Calculated properties

DFT (PBEsol) run on Co2CuIn2 (I4/mmm), +2.4% uniaxial strain along [100], other dimensions held finished: net magnetization = 0.61 μB per atom
DFT (r2SCAN) run on TiRh3 (P63/mmc) finished: atomic volume = 14.0 Å^3/atom [lab value: TiRh3 (Pm-3m): volume = 13.96 Å³/atom (diffraction)]